DFT results

Formula  Space group  experimental value  Theory  Result
trigonal K2CaC2O6  P-3m1, #164  K2CaC2O6 (R-3m): volume = 13.83 Å³/atom (diffraction)  DFT-r2SCAN  average volume per atom 14.8 Å³ per atom
orthorhombic AlLiSi2N4  Cmc2_1, #36  -  DFT-r2SCAN  calculated density 3.17 g/cm^3; atomisation energy per atom 5.55 eV per atom